| Compound | Space group | Case | Method | Remark | Result | lab value |
|---|---|---|---|---|---|---|
| L12 ZrAl3 | Pm-3m | - | r2SCAN | - | atomic volume 17.0 Å^3/atom | ZrAl3 (I4/mmm): volume 17.28 Å³/atom (diffraction) |
| Pd3Sn (100) | I4/mmm | 8.1 Å slab | HSEsol | - | calculated band gap 0.00 eV | - |
| BaPd2Al3 | P6/mmm | copper-for-palladium substitution, 1 of 12 replaced | HSE06 | - | substitution energy E_sub 1.33 eV | - |
| Hf2Pt2AlSb | Fdd2 | neutral hafnium monovacancy, calculated in a cell of 24 atoms | GAM | - | maximum local spin moment 0.001 μ_B | - |
| In2Al5As4Sb3 | Cm | neutral As vacancy (site 4 of 4), 42-atom cell, from the pure elements | PBEsol | doubtful | formation enthalpy 3.40 eV | - |
| ZrNb4Mn5 | P4/mmm | (101) surface, 6.0 Å film | PBEsol | - | average nearest-neighbor distance ⟨dNN⟩ 2.548 Å; film thickness (nucleus to nucleus) 5.956 Å; closest atom–atom distance 2.370 Å | - |
| YScN2 | I41/amd | - | HISS | - | calculated smallest valence-to-conduction band gap at the same k-point 1.545 eV | - |
| CaPdSn2 | Cmcm | - | PBEsol+DMFT | - | maximum long-time d-shell magnetic moment in the paramagnetic phase 0.000 μ_B; largest unscreened (instantaneous) d-shell local moment 0.658 μ_B; quasiparticle mass enhancement 1/Z 1.004 | - |
| Mg14CrGa | P-6m2 | - | PBEsol | - | cell parameter a 6.262 Å; c lattice constant 9.988 Å | - |
| Mg3RhCu2 | P-3m1 | - | SOGGA | - | density of states within about 0.4 eV of the Fermi energy 0.413 states/eV per atom | - |
| EuBi2O4Br | P4/mmm | neutral bismuth monovacancy, 32-atom supercell, referenced to the pure elements | PBEsol | - | formation enthalpy 5.43 eV | - |
| HfTa3Mn8 | P3m1 | - | MACE-MPA-0 (machine-learned potential) | - | C44 53.10 GPa; νH 0.372 | - |
| Y3Te2S2 | C2/m | - | r2SCAN | - | density of states within about 0.2 eV of the Fermi energy 0.258 states/eV per atom | - |
| MnAl6 | Cmcm | rhenium-for-manganese substitution, 1 of 4 replaced | r2SCAN | - | cell parameter a 7.507 Å; cell length b 6.451 Å; c lattice constant 8.800 Å; doped-site bond distance d_avg, averaged over the 10 nearest neighbours 2.595 Å; relative change in mean atomic volume 1.861 % | - |
| V2CrMn | P4/mmm | - | r2SCAN | - | density of states within about 0.4 eV of the Fermi energy 0.609 states/eV per atom | - |
| Na6S2O9 | I4/mmm | neutral sulfur monovacancy, calculated in a cell of 34 atoms | r2SCAN+rVV10 | - | net magnetic moment of the simulation cell (spin only) 6 μ_B; maximum local spin moment 1.273 μ_B | - |
| uranium diarsenide (100) | P4/nmm | 3.9 Å slab | LDA | - | maximum local spin moment 0.000 μ_B | - |
| Pt3In (0001) | P63/mmc | 9.2 Å slab | LDA | doubtful: it includes the strain energy of another functional's geometry | surface energy 1.76 J/m2 | - |
| Mg3Y3IrPt2 | P-62m | - | PBEsol | - | ΔHf -0.81 eV per atom | - |
| MgMnRhPt | - | (110)-oriented film, thickness t ≈ 9 Å | PBEsol | - | density of states within about 0.2 eV of the Fermi energy 0.731 states/eV per atom; spin polarization near EF 34.62 %; maximum local spin moment 3.828 μ_B | - |
| CaIrP | P213 | gold-for-iridium substitution, 1 of 8 replaced | HSE06 | - | density of states within about 0.4 eV of the Fermi energy 0.224 states/eV per atom | - |
| Mg3Pd12Al | P4/mmm | neutral magnesium-on-palladium antisite (site 5 of 5), calculated in a cell of 32 atoms | r2SCAN+rVV10 | - | density of states within about 0.4 eV of the Fermi energy 0.670 states/eV per atom | - |
| Co2MgSi | Immm | - | r2SCAN | - | cell parameter a 3.986 Å; cell length b 3.987 Å; c lattice constant 5.636 Å; theoretical density 6.313 g/cm³; average nearest-neighbor distance ⟨dNN⟩ 2.441 Å; average bond length from Si to its 8 closest atoms 2.441 Å | - |
| InGaS3 | P61 | neutral sulfur monovacancy (site 1 of 3), 30-atom supercell, referenced to the pure elements | PET-OMAD-S (machine-learned potential) | - | formation enthalpy 2.17 eV | - |